Computed values

## Cs2HfF6 [P-3m1]
PBE0 results
net magnetic moment: 0.00 μB/atom

## Cu2BaSb2 [I4/mmm]
r2SCAN+rVV10 results
net magnetic moment: 0.00 μB/atom

## Ag2Na2Br3Cl [P4/mmm]
PBEsol results
volume: 23.2 Å³/atom

## HoI3O9 [P2_1/c]
r2SCAN+D4 results
formation energy: -1.04 eV/atom
lab value: HoI3O9 (phase not stated): formation enthalpy -330 kcal/mol (298 K)

## AlNiSi [P4/nmm]
r2SCAN results
formation energy: -0.48 eV/atom

## Ca2CdSb2 [Cmc21]
r2SCAN+rVV10 results
lowest optical vibration at Γ: 49 cm⁻¹
highest vibration at Γ, with the longitudinal shift: 236 cm⁻¹

## TaVOs [P3m1]
r2SCAN results
density: 15.55 g/cm³
energy above competing phases: 38 meV/atom
cohesive energy: 7.31 eV/atom
states at Fermi level: 0.40 per eV per atom

## Ga2ZnRh3 [P-3m1]
r2SCAN results
density: 10.62 g/cm³
energy above competing phases: -6 meV/atom
cohesive energy: 4.63 eV/atom
states at Fermi level: 0.22 per eV per atom

## Rh2SrO4 [Pmmn]
r2SCAN results
formation energy: -1.55 eV/atom

## BaRh2Ga2 [I4/mmm]
r2SCAN+rVV10, from the Fermi surface results
mean plasma frequency: 2.73 eV

## GaSBr [Pnma]
r2SCAN+rVV10 results
highest vibration at Γ, without the longitudinal shift: 367 cm⁻¹
frequency of the strongest Raman line: 297 cm⁻¹
scattering efficiency of the strongest Raman line above 50 cm⁻¹: 574.9 10⁻⁹ per cm and steradian
scattering efficiency of all the Raman lines above 50 cm⁻¹, longitudinal ones aside: 1909.1 10⁻⁹ per cm and steradian
share of the strongest Raman line in the area of all above 50 cm⁻¹, longitudinal ones aside: 30 %

## Pb6InNa [P-6m2]
PBEsol with the coupling to phonons results
Sommerfeld coefficient γ: 19.21 mJ/(mol K²)

## TiNiB [Cmcm], compare: mixture
PBEsol results
volume in PBEsol: 10.24 Å³ per atom
formation energy in PBEsol: -0.732 eV per atom

## Ti3N2H [R3m]
r2SCAN results
net magnetic moment: 0.00 μB/atom

## Hg3Ge3Si5O17 [P1]
r2SCAN with independent particles and HSE06's gap, at 589 nm results
birefringence at 589 nm, if that lies below the direct gap: 0.487
refractive index at 589 nm, if that lies below the direct gap: 1.83

## Fe8C [I4/mmm]
r2SCAN results
largest atomic moment: 3.02 μB
magnetisation: 2.34 T
size of the spin polarisation at Fermi level: 17 %
lead of parallel spins over the best other order: 136 meV per magnetic atom

## AuNa3O [Pm-3m]
HSE06 results
computed band gap: 1.80 eV

## PtPdSeBr2 [Imm2]
r2SCAN+rVV10 results
volume: 24.3 Å³/atom

## Ag3IrC6N6 [Cm]
r2SCAN results
formation energy: 0.35 eV/atom

## ScFeZnGa4 [P4/mmm]
r2SCAN results
formation energy: -0.34 eV/atom

## HfNiS2 [P3m1], temperature: 600, doping: 21
r2SCAN results
two-signed Seebeck coefficient at 600 K: 0 μV/K

## Pt2Mo [Immm]
r2SCAN results
share of sunlight that a flat surface absorbs: 34 %
plasmonic quality −ε1/ε2 at 633 nm: 0.00
reflectance at 633 nm: 60 %
transmittance of daylight through a film 10 nm thick: 10 %
contrast of the reflectance between polarisations at 633 nm: 5 points
ratio of the second-greatest to the greatest of the three principal plasma energies: 0.65

## SrScO(BO3) [Pnma]
r2SCAN results
formation energy: -3.31 eV/atom

## NbPtAu [Imm2]
PBEsol results
resistivity at 300 K of a square wire 8 nm wide: 21.0 μΩ cm

## Tm3Ga2Ge3 [Cmcm]
r2SCAN results
formation energy: -0.76 eV/atom

## ScTiPt2 [Fm-3m], pH: 7
a Pourbaix diagram (r2SCAN, with tabulated energies of ions and oxides) results
driving force to decompose in water at pH 7 and 1.23 V: 4.16 eV per atom
share of its atoms other than O and H that dissolve or leave as gas at pH 7 and 1.23 V: 0.0 %
volume of the solids with oxygen that it turns into at pH 7 and 1.23 V, over its own: 1.8

## Pd3HgCd2 [P4/mmm]
PBEsol results
formation energy: -0.38 eV/atom

## Co3Ge4 [I4_122]
r2SCAN results
density: 8.04 g/cm³
energy above competing phases: 77 meV/atom
cohesive energy: 4.26 eV/atom
states at Fermi level: 0.28 per eV per atom

## TlS [R-3m]
r2SCAN with spin-orbit coupling results
band gap by r2SCAN with spin-orbit coupling: 0.00 eV
topological band gap by r2SCAN: 0.00 eV

## Ti3Ba8SiS16 [Pm]
r2SCAN results
computed Kane energy of the transition across the least direct gap: 0.04 eV

## AlOs [Pm-3m]
linear response in PBEsol results
electron-phonon coupling λ: 0.44

## PtF2 [P4_2/mnm]
r2SCAN results
density: 6.20 g/cm³
energy above competing phases: 240 meV/atom
cohesive energy: 3.44 eV/atom